Simulation summary

| compound | space group | system | expt. | method | remark | result |
|---|---|---|---|---|---|---|
| SnGe4Si7 | P3m1 | Pb substituting for Si (site 1 of 7), 1 in 28 | - | PBEsol | - | computed energy gap between occupied and unoccupied states 0.000 eV |
| Fe3As(111) surface | No. 221 | 4.1 Å thick layer | - | LDA | - | DOS within ~0.2 eV of EF 0.879 states/eV per atom; largest local magnetic moment (spin contribution) 1.976 μB; magnetocrystalline anisotropy energy (MAE, easy axis positive) 0.129 meV atom⁻¹; areal magnetocrystalline anisotropy energy density of the film (easy axis positive) 0.785 mJ/m²; orbital magnetic moment of the most magnetic element 0.045 μB |
| hexagonal tungsten disilicide | - | point defect Rh_Si, 1 out of 18 | - | mBEEF | - | computed energy gap between occupied and unoccupied states 0.000 eV |
| Cu2ZnAl2 | No. 59 | - | - | r²SCAN | - | enthalpy of formation -0.2 eV atom⁻¹ |
| Y3Sc4N7 | No. 166 | neutral point defect V_Sc (site 2 of 2), pure-element reservoirs, 42-atom supercell | - | r²SCAN | - | formation energy 10.1 eV |
| calcium orthostannate(100) surface | No. 55 | 11.5 Å thick layer | bulk Ca2SnO4 (Pbam): band gap = 5.05 eV | SG4 | - | computed VBM–CBM gap 1.9 eV |
| Ca2ScPt4Si3 | No. 21 | neutral point defect V_Ca, pure-element reservoirs, 30-atom supercell | - | MS0 | doubtful: it includes the strain energy of another functional's geometry | formation energy 3.2 eV |
| LaThPt4Si4 | No. 12 | - | - | HSE12s | - | DOS within ~0.4 eV of EF 0.413 states/eV per atom |
| Au5Ag6Sn | No. 71 | neutral point defect V_Au (site 2 of 3), pure-element reservoirs, 36-atom supercell | - | LDA | doubtful: it includes the strain energy of another functional's geometry | formation energy 1.6 eV |
| Ti2Ru3Ir3Al4 | Imm2 | neutral Ru vacancy (site 2 of 3), 24-atom cell, from the pure elements | - | SCAN | doubtful: it includes the strain energy of another functional's geometry | formation energy 2.5 eV |
| barium manganese fluoride | No. 36 | - | a = 4.219, b = 15.098, c = 6.001 Å (245 K, diffraction, on the paper's own axes), density = 4.59 g/cm³ | HSE06 | not the ground state | a-axis lattice constant 4.229 Å; lattice parameter b 15.31 Å; unit cell dimension c 6.016 Å; density 4.574 g/cm3; mean NN distance 2.184 Å; shortest nearest-neighbor distance 2.071 Å |
| Sc5CoNi4(110) surface | No. 123 | 8.8 Å thick layer | - | HSE06 | doubtful | E_vac − EF 3.6 eV |
| Ga3NP2 | No. 119 | neutral point defect V_P, supercell size: 30 atoms | - | r²SCAN | - | mean outward relaxation of the nearest neighbours around the defect -0.269 Å; maximum host-atom displacement 0.425 Å |
| Sr2ZnAsBi | No. 36 | - | - | r²SCAN0 | doubtful | computed VBM–CBM gap 1.5 eV |
| Sr3Cu4Al2(110) surface | No. 12 | 16.0 Å thick layer | - | SG4 | doubtful: it includes the strain energy of another functional's geometry | surface energy σ 1.0 J/m2 |
| PuSbTe | P4/nmm | (100) surface, 4.3 Å film | - | PBEsol | - | E_vac − EF 4.9 eV |